When Gd₃Ni (Pnma) is calculated with r2SCAN meta-GGA, the V/N is 27.3 A^3/atom. In experiments on it, the volume is 26.74 Å³/atom (diffraction).

We ran r²SCAN+rVV10 on Cs₂BaCdCl₆ (Fm3̄m) and found that its V/N is 34.2 A^3/atom.

When TiPt₂Al₄ (R3̄m) is calculated with r2SCAN meta-GGA, the V/N is 15.8 A^3/atom.

We ran r2SCAN meta-GGA on BaMgAu (P6̄2m) and found that its V/N is 29.6 A^3/atom.

When La₂Nb₂N₃ (C2/m) is calculated with r2SCAN meta-GGA, the V/N is 16.4 A^3/atom.

We ran r2SCAN meta-GGA on Ag₁₂Ga₆Al (R3̄) and found that its V/N is 16.9 A^3/atom.

When C₁₂H₁₀CoN₄O₆V₂ (P1̄) is calculated with r²SCAN+rVV10, the V/N is 10.2 A^3/atom.

When MgZr₂Cu₃ (P3̄m1) is calculated with r2SCAN meta-GGA, the V/N is 16.5 A^3/atom.